Simulation summary

- Zr<sub>3</sub>TiSb<sub>2</sub>As<sub>2</sub> in P-6m2, hexagonal: r²SCAN a-axis length 3.892 Å, c-axis length 26.36 Å, density ρ 6.869 g cm⁻³, mean nearest-neighbour (NN) spacing 2.716 Å
- Hf2SnGeO8 in I-4m2: r²SCAN hole effective mass (harmonic mean over directions) 1.557 m₀
- RuPd<sub>5</sub> in C2/m, monoclinic: LDA (VWN) near-Fermi-level density of states (DOS, window half-width ≈ 0.2 eV) 1.626 states/eV per atom
- ScNiO<sub>3</sub> in Pnma, orthorhombic, spins antiparallel between neighbouring (010) planes: PBEsol largest on-site spin moment 0.550 μB, total energy relative to the FM-initialised calculation 9.89 meV per Ni atom
- Cu2Bi in P63/mmc, on the lattice of Cu2In: LAK near-Fermi-level density of states (DOS, window half-width ≈ 0.2 eV) 0.299 states/eV per atom
- RnF<sub>3</sub> in P2<sub>1</sub>/c, monoclinic: r2SCAN+D3(BJ) mean atomic volume 19 Å³/atom
- CdZnSiO<sub>4</sub> in P2/m, monoclinic: MACE-MPA-0 (machine-learned potential) bulk modulus 178 GPa
- In<sub>3</sub>Al<sub>3</sub>As<sub>4</sub>P<sub>2</sub> in Cm, monoclinic, 0.5 GPa: evGW@r2SCAN computed minimum vertical band gap 1.906 eV
- SrCuH<sub>4</sub> in I4/mcm, tetragonal: r²SCAN near-Fermi-level density of states (DOS, window half-width ≈ 0.4 eV) 0.321 states/eV per atom
- alpha-cristobalite GeO2 in P41212: PET-OMAD-S (machine-learned potential) mean atomic volume 15 Å³/atom [experiment: GeO2 (P42/mnm): volume = 9.26 Å³/atom (diffraction)]
- Ta<sub>8</sub>CoPd<sub>3</sub> in P4/mmm, tetragonal: MACE-MPA-0 (machine-learned potential) enthalpy of formation -0.2 eV per atom
- CrV3P4 in Pm, -1% biaxial strain in the (001) plane: HSE06 mean atomic volume 12 Å³/atom